Computed values

Task: estimate the LDA result for SeSnZn (P3m1, #156) (in the unit cell of HgSnSe).
Answer: average DOS within approximately ±0.2 eV of the Fermi level 0.351 states/eV per atom and mean Fermi speed 6.928 10⁵ m/s

Task: estimate the r2SCAN result for perovskite potassium trifluorozincate.
Answer: average volume per atom 13 Å³/atom
Experiment gives it a volume of 13.29 Å³/atom (diffraction).